Calculated properties

At the vdW-DF-C09 level, orthorhombic Sr2CuS3 (space group Immm) shows a calculated band gap of 0.00 eV.

According to r²SCAN, a (010)-oriented orthorhombic CaPb2Te3 surface (space group Immm) (6.4 Å film) has a surface energy of 0.20 J/m2.

According to GW (G0W0@r2SCAN), Se_Cl (site 1 of 3) in monoclinic CsCaMnCl6 (space group C2) (1 in 18) (remark: doubtful) has a calculated widest gap near the Fermi level of 1.711 eV.

According to PBEsol+DMFT, the (110) surface of Fe5GaAl4 (space group P4/mmm) (6.0 Å film) has a calculated band gap of 0.00 eV.

At the DFT-LDA level, a neutral H interstitial in Y8As3PS3 (space group R-3m) (30-atom cell, from the pure elements) (remark: doubtful: it includes the strain energy of another functional's geometry) shows a formation energy of -0.84 eV.

At the PET-MAD-S 1.6 (machine-learned potential) level, a (010)-oriented monoclinic FrAsH surface (space group C2/m) (8.6 Å film) shows a surface energy of 0.39 J/m2.

According to BEEF-vdW, a (010)-oriented monoclinic LiAg3Ru2O6 surface (space group C2/m) (8.9 Å film) (remark: doubtful: it includes the strain energy of another functional's geometry) has a surface energy of 1.05 J/m2.

At the SOGGA level, a (101)-oriented tetragonal Nb5Ir4Pd surface (space group P4/mmm) (8.4 Å film) (remark: doubtful: it includes the strain energy of another functional's geometry) shows a surface energy of 3.09 J/m2.

At the HSE level, a (10-10)-oriented hexagonal Y3PtPd2Sn3 surface (space group P-62m) (19.3 Å film) shows a calculated band gap of 0.00 eV.

At the PBEsol+DMFT level, tetragonal Mg3TiCo4 (space group P4/mmm) shows a largest lasting moment of a d shell in the paramagnet of 0.207 μB, a largest instantaneous moment of a d shell of 1.637 μB and a mass enhancement of the quasiparticles of 1.492.

According to r2SCAN+D3(BJ), Mn_Sb (5-fold site) in stibnite antimony sulfide (1 in 16) has a substitution energy of -0.92 eV.

At the GGA-PBEsol level, neutral V_O (site 1 of 3) in orthorhombic WTi3O8 (space group Immm) (36-atom cell, from the pure elements) (remark: doubtful) shows a formation energy of 5.32 eV.

At the DFT-LDA level, Cu3Au-type Pt3Sn (remark: doubtful: it includes the strain energy of another functional's geometry) shows a formation energy of -0.41 eV/atom. In the lab, it shows a formation enthalpy of -0.52 eV per atom (give or take 0.022, at 298 K, by direct calorimetry).

According to HSE, the (100) surface of Sc4CS3 (space group I4/mmm) (10.1 Å film) has a calculated band gap of 0.00 eV.

According to r²SCAN, a (010)-oriented monoclinic GaAl2N3 surface (space group Cc) (14.1 Å film) has an ionization potential of 5.92 eV.

At the DFT-LDA level, a (100)-oriented orthorhombic MoPd2 surface (space group Cmcm) (8.2 Å film) shows a density of states within about 0.2 eV of the Fermi level of 1.310 states/eV per atom.

At the rVV10 level, monoclinic CaSb2F12 (space group C2) shows a bulk modulus of 17 GPa.

At the GGA-PBEsol level, neutral Ne_i in tetragonal Na2TlNbO4 (space group I-42m) (32-atom cell) shows a calculated widest gap near the Fermi level of 3.245 eV and a calculated gap between filled and empty levels of 3.245 eV.

According to SCAN+rVV10, a (10-11)-oriented trigonal Ba2SeH2 surface (space group P-3m1) (6.9 Å film) has an ionization potential of 3.78 eV.

At the r²SCAN level, monoclinic Ba3SrCa4Sn4 (space group Pm) shows a formation energy of -0.82 eV/atom.

According to r²SCAN, cubic Cs3NbPo4 (space group I-43m) has a lattice constant a of 9.385 Å, a density of 5.334 g/cm³, a mean distance to the nearest neighbour of 3.133 Å and a mean distance from Nb to its 4 nearest neighbours of 2.714 Å.

According to MACE-MPA-0+D3(BJ) (machine-learned potential), neutral V_O (next to 1 Hf, 1 Ti and 1 Zr) in monoclinic Hf2ZrTiO8 (space group C2/m) (36-atom cell, from the pure elements) has a formation energy of 5.27 eV.

According to HSE03, Sb substituting for Sn in Ni10Sn3 (space group P63/m) (1 in 6) has a density of states within about 0.4 eV of the Fermi level of 0.689 states/eV per atom.

At the DFT-LDA level, a (001)-oriented monoclinic CoTi2S4 surface (space group C2/m) (10.2 Å film) shows a work function of 5.08 eV.